DFT results

[revPBE+D3] BaB6 (Pm-3m): cell volume per atom = 10.8 Å³ per atom; vs measured: volume 11.11 Å³/atom (diffraction)
[r2SCAN+D3] cubic RuO2 (Pa-3, No. 205): cell volume per atom = 9.4 Å³ per atom; vs measured: RuO2 (P42/mnm): volume 10.45 Å³/atom (diffraction)